Computed values

We ran r2SCAN on Na3TaF8 (No. 15) (pressure: 2 GPa) and found that its cell volume per atom is 11.7 A^3/atom. When Na3TaF8 (C2/c) at ambient pressure is measured, the volume is 12.42 Å³/atom (diffraction). When Ba2Ir3Pt (No. 12) is calculated with r2SCAN, the cell volume per atom is 20.6 A^3/atom. When Cs2NaZnF6 (No. 225) is calculated with PBEsol, the cell volume per atom is 16.4 A^3/atom. We ran r2SCAN on Cu8Ti3 (No. 12) and found that its cell volume per atom is 12.8 A^3/atom. When MgPb3Se2Te2 (R3m) (-2% biaxial strain in the (10-10) plane) is calculated with GFN1-xTB (tight binding), the cell volume per atom is 25.8 A^3/atom. We ran PBEsol on γ-MnS (No. 186) (parallel spin alignment) and found that its cell volume per atom is 21.3 A^3/atom. Measurements on MnS (F-43m) find a volume of 21.95 Å³/atom (diffraction). When Hf6AlGaN2 (No. 38) is calculated with BEEF-vdW, the cell volume per atom is 16.7 A^3/atom. We ran PBEsol on Zr2Pb2S7Se (No. 8) (pressure: 4 GPa) and found that its cell volume per atom is 22.2 A^3/atom.